O5PbSi2 (space group Pmn21, no. 31); r2SCAN+rVV10; magnetization M 0.00 μB per atom
CsRbS2 (space group Pmmn, no. 59); r2SCAN+rVV10; atomic volume 38.9 Å3/atom
Ac2Ag5AuCs(0001) surface (space group P-6m2, no. 187); DFT-r2SCAN; specific surface energy 0.30 J m-2
MnP-type NiSi (space group Pnma); DFT-r2SCAN; ΔEf -0.47 eV/atom; vs measured: formation enthalpy = -86.3 kJ/mol
B20 RuGe (space group P213); r2SCAN+rVV10; calculated electronic band gap 0.19 eV; vs measured: band gap = 0.15 eV (B20 cubic, ceramic, electrical resistivity)
CLaN3Th3 (space group Pm-3m, no. 221); DFT-r2SCAN; atomic volume 18.1 Å3/atom
BrCuSe3 (space group Pmna, no. 53); r2SCAN+rVV10; mass per unit volume 5.07 g/cc; energy above the convex hull of competing phases 13 meV atom⁻¹; cohesion energy 2.92 eV/atom
O3-NaScO2 (space group R-3m); DFT-r2SCAN; ΔEf -3.10 eV/atom
SiO2: α-quartz with 2 F and 2 H added, and 1 O removed, in charge state +2, structure 490cd2; DFT-r2SCAN; energy referenced to the starting point -1.32 eV
AsPSi7Zn (space group R3m, no. 160); DFT-r2SCAN; atomic volume 20.4 Å3/atom
Lu4Pd3 (space group I-43d, no. 220); DFT-r2SCAN; mass per unit volume 10.87 g/cc; energy above the convex hull of competing phases 64 meV atom⁻¹; cohesion energy 4.99 eV/atom; density of states at the Fermi level 0.52 per eV per atom
CaPbPd6 (space group P4/mmm, no. 123); DFT-r2SCAN; calculated electronic band gap 0.00 eV
fluorite-type barium bromide (space group Fm-3m, no. 225); r2SCAN+U ΔSCF, scaled to measurement; estimated E_abs (Eu²⁺, lowest 4f→5d) 3.24 eV
INbO6 (space group P21/c, no. 14); DFT-HSE06; calculated minimum direct energy gap 3.16 eV
GaRhCl6 (space group Fdd2); DFT-r2SCAN; ΔEf -1.10 eV/atom
AsThZr (space group I4/mmm, no. 139); r2SCAN+rVV10; magnetization M 0.00 μB per atom
CaP4Ru6 (space group P-6m2, no. 187); DFT-r2SCAN; atomic volume 13.9 Å3/atom
BiMn2O6 (space group C2/m, no. 12); r2SCAN+U (remark: the magnetic order is undecided); magnetization M 0.64 μB per atom
AgAl5S8 (space group F-43m); r2SCAN+rVV10; magnetization M 0.00 μB per atom
AlS3Si (space group R-3, no. 148); DD-r2SCANH; difference between the lowest direct and fundamental band gaps (E_dir − Eg) in DD-r2SCANH 0.17 eV
CuGa5Se8 (space group P-42m, no. 111); r2SCAN+rVV10; calculated electronic band gap 0.85 eV
Cl–Si–Si–Cl surface dimer under +1% strain; r2SCAN ΔSCF with a full core hole; 2p core-level shift (CLS) of the left silicon atom 0.76 eV; 2p core-level shift (CLS) of the right-hand silicon atom 0.76 eV
Ga2LiRu (space group Fm-3m, no. 225); DFT-r2SCAN; calculated electronic band gap 0.00 eV
Ba13Pd2Pt5 (space group C2/m); r2SCAN+rVV10; ΔEf -0.61 eV/atom
Ag2Cd3Cl8 (space group R-3m); r2SCAN+rVV10; calculated minimum direct energy gap 0.10 eV
Ba2HgPt(110) surface (space group Fm-3m, no. 225); DFT-r2SCAN; specific surface energy 0.45 J m-2
Cl2HfS2 (space group P-1, no. 2); HSE06+D3; atomic volume 22.5 Å3/atom
Ba2CeO4 (space group Pbam, no. 55); DFT-PBEsol; atomic volume 18.0 Å3/atom
CaMgS4Si (space group Pnma, no. 62); r2SCAN+U, at the ground state's structure; estimated energy gap from the Eu²⁺ 5d level to the bottom of the conduction band 0.48 eV
sodium orthonitrate (Na3NO4) (space group P21, no. 4); DFT-r2SCAN; ΔEf -1.12 eV/atom
NV⁻ in diamond with cap Ge and back Ge at (+2, +1.2, +2)% strain; r2SCAN; E_ZPL 1.517 eV; Huang–Rhys parameter S 2.34; Δμz 1.95 D
PaSe4Tl3 (space group I-43m, no. 217); DFT-HSE06; calculated electronic band gap 1.17 eV